DFT results

tetragonal perovskite SrZrO3 (at 12 gigapascals) was studied in LDA, where its volume equals 13 Å³ per atom. Measurements on SrZrO3 (Pnma) at ambient pressure find a volume of 13.79 Å³/atom (diffraction).